Formula & Symmetry & Case & Theory & Remark & Result & lab value \\
\hline
Pb$_2$MgS$_2$Se & P3m1 & on the lattice of MgCd2S2Se & DFT (PBEsol) & - & avg. NN distance r$_{NN}$ 2.537 angstrom; average of the 4 shortest interatomic distances from the Pb site 2.694 angstrom & - \\
Cd$_5$MgO$_6$ & Cm & - & HSE06@PBE & - & theoretical energy gap 1.35 eV & - \\
AlGaNP & P3m1 & +2% biaxial strain in the (0001) plane & PET-OMAD-S+D3(BJ) (machine-learned potential) & without LO-TO splitting & highest optical phonon frequency at Γ 542 1/cm & - \\
Pt & - & - & CHGNet 0.3.0 (machine-learned potential) & - & volume 15.7 Å^3/atom & volume = 15.09 Å³/atom (diffraction) \\
ordered Ga$_{0.5}$Al$_{0.5}$P & P3m1 & at 1 GPa & DFT (PBE) & - & lowest zone-centre optic mode frequency (negative when imaginary) 91.48 1/cm & - \\
tetragonal LiH$_2$N & - & -4.5% biaxial strain in the (110) plane, other dimensions held & DFT (PBEsol) & - & electron effective mass 0.56 m_0 & - \\
AuPtBa$_2$As$_2$ & P$\bar{6}$m2 & -1.5% biaxial strain in the (11-20) plane & PET-MAD-S 1.6 (machine-learned potential) & - & energy relative to the unstrained structure 3.817 meV per atom; mean in-plane stress σ$_∥$ (positive = tensile) -1.592 GPa & - \\
SnGe3Si2N8 & Pm & -1.6% uniaxial strain along [010] & SevenNet-0 (machine-learned potential) & - & volume 12.5 Å^3/atom & - \\
Mo$_5$TaN$_6$ & C2/m & +3% biaxial strain in the (001) plane & DFT (LDA) & - & electronic DOS in a window of about ±0.4 eV centered on the Fermi energy 0.427 states/eV per atom; energy relative to the unstrained structure 36.84 meV per atom; mean in-plane stress σ$_∥$ (positive = tensile) 19.54 GPa & - \\
corundum-type Ga$_2$O$_3$ & - & -1.2% uniaxial strain along [11-20] & vdW-DF-cx & - & theoretical energy gap 2.72 eV & unstrained Ga2O3 (α, corundum, R-3c): band gap = 5.1 eV \\
ordered In$_{0.4}$Ga$_{0.6}$P & R3m & - & GFN1-xTB (tight binding) & - & lowest zone-centre optic mode frequency (negative when imaginary) 37.43 1/cm & - \\
ZrHfO4 & C2/m & - & MACE-MPA-0 (machine-learned potential) & - & volume 14.6 Å^3/atom & - \\